DFT results

PBEsol run on YCo2Sn in Fm-3m, cubic finished: net magnetization = 0.26 μ_B/atom
PBEsol run on ZrTa2C2 in Immm, orthorhombic finished: dimensionless electron–phonon coupling λel-ph = 0.292, electron MFP at 300 K = 10.20 nm
HSE06 run on Zr4CuRh in P4/mmm, tetragonal finished: calculated band gap = 0.00 eV
PBEsol run on Ba2AgAsO6 in I4/m, tetragonal finished: calculated band gap = 0.50 eV
LDA run on Sr2Zn3NiSi4N2 in C222 (remark: doubtful: it includes the strain energy of another functional's geometry) finished: ΔEf = -0.69 eV atom⁻¹
ωB97X run on lutetium orthoarsenate in P4/nbm, tetragonal finished: calculated band gap = 10.52 eV
r2SCAN+D3(BJ) run on Zr3S2Se4 in P-3m1, on the lattice of Pt3S2Se4 finished: minimum optical phonon frequency ω_min at the Γ point (imaginary modes negative) = 52.72 1/cm
PBEsol run on rock-salt gallium mononitride (remark: without LO-TO splitting) finished: highest phonon wavenumber at q = 0 (without LO–TO splitting) = 242 1/cm [lab value: GaN (F-43m): highest zone-centre phonon 552 cm⁻¹]
PBEsol run on In2ZrF6 in C2/m, monoclinic, -1% strain applied along the [100] axis finished: minimum optical phonon frequency ω_min at the Γ point (imaginary modes negative) = 31.99 1/cm, mean clamped-ion dielectric constant = 3.364, polarization-averaged long-wavelength refractive index = 1.834
LDA run on GaBNAs in P-6m2, -0.5% biaxial strain in the (0001) plane finished: energy relative to the unstrained structure = 1.310 meV atom⁻¹, mean biaxial stress (tension positive) = -2.754 GPa
AM05 run on PtNiGe in P4/nmm, tetragonal finished: N(E) within ~0.2 eV of EF = 0.156 states/eV per atom
TM run on lithium indate in R3m, rhombohedral (remark: doubtful) finished: mh* (harmonic average over directions) = 1.102 mₑ